DFT results

We ran r2SCAN+rVV10 on the (110) surface of La2Ni2Au (Cmmm) (11.3 Å film) and found that its work function Φ is 2.71 eV. We ran HSE06 on the neutral point defect V_Sr (site 2 of 2) in SnCaSr2Te4 (P2/m, No. 10) (32-atom supercell, referenced to the pure elements) (remark: doubtful: it includes the strain energy of another functional's geometry) and found that its ΔEf is 5.87 eV. When Mo3V(010) (Immm, No. 71) (6.5 Å thick film) is calculated with r2SCAN+SOC, the surface energy is 3.17 J/m2. We ran HSE06 on SnWV (I4/mmm, No. 139) and found that its density of states within about 0.2 eV of the Fermi energy is 0.586 states/eV per atom. When Ti5MoZn4 (P4/mmm) is calculated with SevenNet-l3i5 (machine-learned potential), the min. optical phonon freq. at Γ (imag. as negative) is 58.42 cm-1. We ran LDA on Zr substituting for Sc (site 2 of 2) in LaYSc6 (P-6m2) (8.33% Zr) and found that its density of states within about 0.4 eV of the Fermi energy is 1.708 states/eV per atom. We ran r²SCAN on the point defect As_Si in dipalladium silicide (Pd2Si) (Fm-3m, No. 225) (substitution level 1/8) and found that its energy of substitution is 0.96 eV. We ran PBEsol+SOC on the point defect Co_Cr in CrNaSe2 (P-3m1, No. 164) (substitution level 1/9) and found that its total spin magnetic moment of the cell is 24 μ_B, its highest spin magnetic moment among all atomic sites is 2.987 μ_B and its maximum absolute site-resolved orbital moment m_orb is 0.022 μ_B. When SnZnCa(001) (Pnma, No. 62) (15.9 Å thick film) is calculated with r²SCAN, the density of states within about 0.2 eV of the Fermi energy is 0.229 states/eV per atom. When Ru substituting for Ta in Na3TaS4 (I-42m) (1 in 5) is calculated with BEEF-vdW (remark: doubtful: it includes the strain energy of another functional's geometry), the energy of substitution is 4.32 eV. When a sheet of AsP (P21/m) (4 layers) is calculated with r2SCAN+D4, the computed bandgap energy is 0.59 eV. In the lab, bulk AsP (alloy, Cmce) shows a band gap of 0.23 eV (FTIR absorption). We ran HSE06 on B substituting for C in Ni6Zn2C (P4/mmm) (1 in 4) and found that its density of states within about 0.4 eV of the Fermi energy is 0.292 states/eV per atom. We ran r2SCAN+SOC on AuPt2Sr6 (P-31m, No. 162) and found that its density of states within about 0.2 eV of the Fermi energy is 0.488 states/eV per atom. We ran WC on PdRuZr2(110) (P4/mmm, No. 123) (9.1 Å thick film) (remark: doubtful: it includes the strain energy of another functional's geometry) and found that its surface energy is 1.72 J/m2. We ran GGA-PBEsol on TiAl2SrO6 (C2/c, No. 15) and found that its conduction-band effective mass is 4.36 m_e. We ran GGA-PBEsol on Mo3Ta4 (P6/mmm, No. 191) and found that its V/N is 17.1 Å3/atom. When Se2S (P1, No. 1) is calculated with HSE06+D3(BJ), the computed largest Eg near the Fermi energy is 2.092 eV and the computed occupied-unoccupied gap is 2.092 eV. We ran GGA-PBEsol on Ti-site vanadium (next to 4 Pt, 4 Ti and 4 Zn) in ZnPt2Ti3 (Pmma, No. 51) (substitution level 1/12) and found that its energy of substitution is 0.62 eV. When the (110) surface of BaMg3 (Fm-3m) (5.5 Å film) is calculated with HSE06, the computed bandgap energy is 0.00 eV. When the neutral point defect V_Pd (next to 4 Ag and 8 Pd) in AgNiPd6 (P4/mmm, No. 123) (simulation box of 32 atoms) is calculated with GGA-PBEsol, the average outward relaxation of the first-neighbor shell around the defect is -0.036 Å and the max. displacement of host atoms is 0.108 Å. When SnCdPbTe3(010) (Imm2, No. 44) (9.4 Å thick film) is calculated with GGA-PBEsol (remark: doubtful: the gap is so narrow that the bands may be crossed or inverted), the computed bandgap energy is 0.08 eV. When ZrBaAs2O8 (C2/m, No. 12) is calculated with HSE06, the computed largest Eg near the Fermi energy is 5.810 eV and the computed occupied-unoccupied gap is 5.810 eV. We ran r2SCAN+D3(BJ) on InSb3SeTe5 (R3m, No. 160) and found that its lattice parameter along the a axis is 4.224 Å and its c is 60.52 Å. When CdPbBr2I2 (C2/m, No. 12) is calculated with PET-MAD-S 1.6+D3(BJ) (machine-learned potential), the formation energy per atom is -1.09 eV per atom. When the (100) surface of SrMgGe (Pnma) (7.8 Å film) is calculated with HSE06, the ionization potential (IP) is 3.49 eV. We ran r2SCAN+rVV10 on the neutral point defect Se_i in MoTiW2Se8 (Pmm2, No. 25) (24-atom supercell, referenced to the pure elements) (remark: doubtful: the cells may differ in a second way, such as a distortion that only some of them made, so their differences needn't come from the stated change) and found that its ΔEf is 2.77 eV. We ran LDA on Al4RhRu3(100) (I4/mmm, No. 139) (6.3 Å thick film) (remark: doubtful: it includes the strain energy of another functional's geometry) and found that its surface energy is 2.80 J/m2. When Al3ScN4 (P-43m, No. 215) is calculated with RPA@r2SCAN, the formation energy per atom is -1.52 eV per atom. We ran PBEsol+U on the point defect Au_Cu in CuAgF6 (R-3, No. 148) (substitution level 1/4) and found that its total spin magnetic moment of the cell is 1.997 μ_B and its highest spin magnetic moment among all atomic sites is 0.922 μ_B. We ran HISS on ZnAg4Sc5(110) (P4/mmm, No. 123) (9.5 Å thick film) and found that its work function Φ is 3.78 eV. We ran GGA-PBEsol on Si substituting for As (site 1 of 3) in Pb2As3O6Br (P21/m) (1 in 12) and found that its total spin magnetic moment of the cell is 1 μ_B. When AuSb (P2_1/m, No. 11) is calculated with HSE06, the computed bandgap energy is 0.00 eV.